DFT results

Calculations on ordered Sc0.5In0.5N (space group R-3m) with SevenNet-0 (machine-learned potential) yield a formation energy of -0.84 eV/atom.

With r2SCAN, we obtain for h-ScN (space group P63/mmc) a calculated band gap of 0.80 eV. In the lab, ScN (Fm-3m) shows a band gap of 0.9 eV.

Calculations on La2OSe2 (space group P21/c) (+1.6% biaxial strain in the (001) plane) with PBEsol yield an energy relative to the unstrained cell of 4.517 meV/atom and a mean in-plane stress, positive in tension of 1.910 GPa.

With r2SCAN, we obtain for hexagonal Mo5Si3 a density of states within about 0.4 eV of the Fermi level of 0.777 states/eV per atom.

Calculations on alpha-AsGaO4 (space group P3121) (-3% biaxial strain in the (11-20) plane) with PBE0@PBE yield a calculated band gap of 5.67 eV.

Calculations on NbP (space group I41md) (+3% uniaxial strain along [001]) with PBE yield a lattice constant a of 3.316 Å, a lattice constant c of 11.79 Å, a density of 6.348 g/cm³, a mean distance to the nearest neighbour of 2.547 Å, a shortest distance from Nb to its first shell of neighbours of 2.547 Å and a longest distance from Nb to its first shell of neighbours of 2.561 Å. Measurements on unstrained NbP (β, I41md) find a density of 6.48 g/cm³. Measurements on unstrained NbP (β, NbAs type, I41md) find a = 3.334, c = 11.378 Å.

With r2SCAN, we obtain for ordered PbGe1.5Si3.5 (space group Cm) a density of states within about 0.4 eV of the Fermi level of 0.226 states/eV per atom.

Calculations on Co2FeTl (space group Fm-3m) with PBEsol (remark: doubtful) yield a density of states within about 0.2 eV of the Fermi level of 0.403 states/eV per atom and a spin polarisation near the Fermi level of 3.91 %.

With LDA, we obtain for ZnSnO2 (space group P4/nmm) a calculated band gap of 1.27 eV.

Calculations on NbSiC2 (space group P3m1) with SevenNet-l3i5 (machine-learned potential) yield a lowest optical phonon at the zone centre (negative if imaginary) of 36.31 cm⁻¹.

Calculations on CuAu-ordered InGaP2 (space group P-4m2) with HSE06@PBE yield a calculated band gap of 1.46 eV. Experimentally, Ga0.5In0.5P (alloy, F-43m) has a band gap of 1.85 eV (direct).

With WC, we obtain for O6Si2Zr (space group C2) a calculated band gap of 5.28 eV.

With PBE, we obtain for C14 Laves phase Fe2Ti (remark: doubtful) a density of states within about 0.4 eV of the Fermi level of 1.138 states/eV per atom, a spin polarisation near the Fermi level of -8.33 % and a largest spin moment on one atom of 1.664 μB. Measurements on it find an ordered moment of 1.4 μB (for Fe, the largest, on the 6h site, at 4 K).

With rSCAN, we obtain for CsLaCl4 (space group R-3m) (at 3 GPa) a volume of 30.6 Å³/atom.

With r2SCAN+D3(BJ), we obtain for Al3La3N2O6 (space group Cm) (+2.4% uniaxial strain along [001]) an electron effective mass of 0.50 m_e.

With PBEsol, we obtain for AlCHfTa (space group P-3m1) (+2.4% uniaxial strain along [0001], other dimensions held) a density of states within about 0.2 eV of the Fermi level of 0.326 states/eV per atom.

Calculations on ordered Si0.5Ge0.5 (space group Imm2) with optB88-vdW yield a calculated smallest direct gap of 0.585 eV.

Calculations on Ga2Sn2Te5 (space group P-3m1) with rVV10 (remark: doubtful) yield a density of states at the Fermi level of 0.524 states/eV per atom.

Calculations on FeP2Ta (space group Pnma) with PBE yield a formation energy of -0.70 eV/atom.

Calculations on Ca2ZrTiO6 (space group I4/m) with PBEsol yield a density of 4.375 g/cm³, a mean distance to the nearest neighbour of 2.053 Å, a lattice constant a of 5.478 Å, a lattice constant c of 7.975 Å and a mean distance from the Ca site to its 12 nearest neighbours of 2.785 Å.

With r2SCAN, we obtain for ordered Ba0.5Ca0.5ZrO3 (space group P4/mmm) an elastic constant C33 of 335.7 GPa, an elastic constant C44 of 60.51 GPa, a Poisson's ratio (Hill average) of 0.278, a longitudinal speed of sound in a polycrystal of 7.300 km/s, a transverse speed of sound in a polycrystal of 4.048 km/s and an elastic Debye temperature of 551.9 K.

With r2SCAN+rVV10+SOC, we obtain for Al2C4Ta3Zr3 (space group P3m1) (on the lattice of Ti3Ta3Al2C4) a density of states within about 0.4 eV of the Fermi level of 0.307 states/eV per atom.

With PBE, we obtain for Br6K2Sn (space group Fm-3m) (at 2 GPa) an electron effective mass of 0.26 m_e.

With PET-OMat-S (machine-learned potential), we obtain for FeMnNi9Pd (space group P4mm) a volume of 11.4 Å³/atom.